{"compound": "Mg3Y2Lu", "space_group": "P4/mmm", "method": "MACE-MPA-0 (machine-learned potential)", "volume per atom [Å³/atom]": 27.0}
{"compound": "Rb2MnF5Br", "space_group": "I4mm", "method": "r2SCAN+rVV10", "direction-averaged hole mass m_h (harmonic mean) [m_e]": 1.616, "largest on-site spin moment [μ_B]": 2.623}
{"compound": "TaWGeSi3", "space_group": "P4mm", "system": "under biaxial strain of +0.8% in the (100) plane", "method": "rev-vdW-DF2", "density of electronic states g(E) within roughly 0.2 eV on either side of the Fermi level [states/eV per atom]": 0.232}
{"compound": "TaWMo2S8", "space_group": "P3m1", "system": "+1.5% biaxial strain in the (0001) plane", "method": "LAK", "density of electronic states g(E) within roughly 0.4 eV on either side of the Fermi level [states/eV per atom]": 0.176}
{"compound": "CrLi8", "space_group": "I4/mmm", "method": "MACE-MPA-0 (machine-learned potential)", "remark": "doubtful: it relaxed to a cell whose proportions differ from the given one's by over 8%", "lowest zone-centre optic mode frequency (negative when imaginary) [cm^-1]": 104.9}
{"compound": "Ga9NAs8", "space_group": "P31m", "system": "under biaxial strain of +2.4% in the (10-10) plane", "method": "GFN1-xTB (tight binding)", "strain energy E_s [meV/atom]": 9.171, "⟨σ_∥⟩ (tension positive) [GPa]": 2.657}
{"compound": "Co2HfSi2", "space_group": "I4/mmm", "method": "PET-OMAD-S (machine-learned potential)", "volume per atom [Å³/atom]": 13.0}
{"compound": "Y2SiAlC", "space_group": "P4/mmm", "method": "PET-OMat-S (machine-learned potential)", "shear modulus (VRH average) [GPa]": 53.28, "isotropic Young's modulus in the Voigt–Reuss–Hill (VRH) scheme [GPa]": 134.3, "elastic stiffness coefficient c11 [GPa]": 183.8, "elastic stiffness coefficient c12 [GPa]": 36.31, "elastic stiffness coefficient c13 [GPa]": 52.94, "elastic stiffness coefficient c33 [GPa]": 189.2}
{"compound": "RbLiSnCl6", "space_group": "P312", "system": "under biaxial strain of -0.8% in the (0001) plane", "method": "r²SCAN", "remark": "without LO-TO splitting", "maximum zone-center phonon frequency (no LO-TO splitting) [cm^-1]": 324}
{"compound": "MgYSn2", "space_group": "P4/mmm", "method": "GGA-PBEsol", "lowest zone-centre optic mode frequency (negative when imaginary) [cm^-1]": 85.81}
{"compound": "L21 TiNi2Ga", "method": "HSE", "volume per atom [Å³/atom]": 12.4, "measured": "volume = 12.71 Å³/atom (diffraction)"}
{"compound": "Pb2Zn4S5Se", "space_group": "R3m", "method": "LDA", "direction-averaged hole mass m_h (harmonic mean) [m_e]": 0.498}
{"compound": "Cr3Pd2", "space_group": "Fmmm", "method": "GGA-PBEsol", "volume per atom [Å³/atom]": 12.6}
{"compound": "ordered In2S2.5Te0.5", "space_group": "C2/m", "method": "HSE", "volume per atom [Å³/atom]": 24.6}
{"compound": "SrLa2InN", "space_group": "P4/mmm", "method": "BLYP", "remark": "doubtful: it includes the strain energy of another functional's geometry", "formation energy per atom [eV atom⁻¹]": -0.89}
{"compound": "BeCdSi2As4", "space_group": "I-4", "method": "LDA", "lowest zone-centre optic mode frequency (negative when imaginary) [cm^-1]": 73.53}